Calculated properties

Compound & Space group & System & Method & Result & experimental value \\
\hline
CaCl₂ & No. 29 & - & r²SCAN+rVV10 & heat of formation -2.80 eV/atom & CaCl2 (Pnnm): formation enthalpy = -795.7 kJ/mol (298 K, experimental value from the JANAF tables) \\
Tl₂ICl & No. 166 & - & r²SCAN+rVV10 & heat of formation -0.94 eV/atom & - \\
LiPt₂In₄ & No. 123 & - & r²SCAN & density 10.48 g/cc; ΔE vs. competing phases 8 meV/atom; energy of cohesion 3.83 eV/atom; density of states at the Fermi level 0.28 per eV per atom & - \\
CaSn & No. 63 & - & r²SCAN+rVV10 & total magnetic moment per atom 0.00 μB/atom & - \\
BiSbI₆ & No. 149 & - & r²SCAN+D4 & calculated band gap 2.21 eV & - \\
Cd₇In₂Te₁₀ & No. 5 & - & r²SCAN+rVV10 & maximum eigenvalue of the hole effective-mass tensor 1.20 m_e; energy separation to the next band at the valence band maximum 0.00 eV; minimum interband spacing to the next-higher band over near-edge electron states 0.50 eV; smallest energy separation to the next band among states near the valence band maximum 0.00 eV; absolute CBM offset between spin channels 0.00 eV; absolute VBM offset between spin channels 0.00 eV & - \\
LiAsSe2 & Cc & - & r²SCAN & inverse effective dielectric constant (1/ε∞ − 1/ε_0) for carrier cooling 0.0410 & - \\
ZrTiSe₄ & No. 13 & - & r²SCAN & ion-clamped dielectric constant 15.71 & - \\
SnI₂ & No. 141 & - & r²SCAN+rVV10 & total magnetic moment per atom 0.00 μB/atom & - \\
KBF4 & I41/amd & - & r²SCAN & ion-clamped dielectric constant 1.76 & - \\
TaSb₂ & No. 12 & wavelength: 633, thickness: 10 & PBE & C* value in CIELAB colour space 1; solar absorptivity of a planar surface 49 %; daylight transmittance at a film thickness of 10 nm 17 %; photon-energy span of the hyperbolic band 0.00 eV; polarization-dependent reflectance difference (633 nm) 10 points & - \\
IrPtSnSb & No. 156 & - & r²SCAN & cell volume per atom 20.0 A^3/atom & - \\
LiSbTeO₆ & No. 149 & - & r²SCAN & heat of formation -1.45 eV/atom & - \\
Zr₃Te₄ & No. 6 & - & r²SCAN+D4 & density 6.87 g/cc; ΔE vs. competing phases 44 meV/atom; density of states at the Fermi level 0.23 per eV per atom & - \\
CdIn₂Se₄ & No. 121 & - & HSE06 & calculated smallest valence-to-conduction band separation at the same k-point 1.69 eV; density 5.31 g/cc; ΔE vs. competing phases -22 meV/atom & CdIn2Se4 (pseudocubic, P-42m): smallest direct gap = 1.72 eV (300 K, optical); CdIn2Se4 (tetragonal pseudocubic, P-42m): density = 5.54 g/cm³ \\
NaPtZn & No. 129 & - & r²SCAN & heat of formation -0.31 eV/atom & - \\
Zr₄RuOsSi₄ & No. 8 & - & r²SCAN & heat of formation -0.94 eV/atom & - \\
KAcNb2O7 & Cc & - & r²SCAN & cell volume per atom 13.8 A^3/atom & - \\
LuSi & Cmcm & - & LDA & total magnetic moment per atom 0.00 μB/atom & - \\
Ba₄NiAu & No. 26 & wavelength: 633, thickness: 10 & PBEsol & ⟨σ_abs⟩/V over the 400–700 nm band for a small sphere in H₂O 33.1 μm² per μm³; ⟨σ_abs⟩/V over the 700–1350 nm band for a small sphere in H₂O 7.5 μm² per μm³; mean interband contribution to Im ε between 800 and 2500 nm 28.7 & - \\
TiB₂ & No. 166 & - & r²SCAN & calculated band gap 0.00 eV & TiB2 (P6/mmm): band gap = 0 eV (a metal, no gap) \\
LaRh₂Sn₂ & No. 129 & - & PBEsol & density 9.07 g/cc; density of states at the Fermi level 0.67 per eV per atom & - \\
LaBi₂O₄I & No. 123 & - & r²SCAN & cell volume per atom 19.7 A^3/atom & volume = 19.32 Å³/atom (diffraction) \\
BiTeCl & No. 62 & - & r²SCAN+rVV10 & density 6.79 g/cc; energy of cohesion 2.76 eV/atom & - \\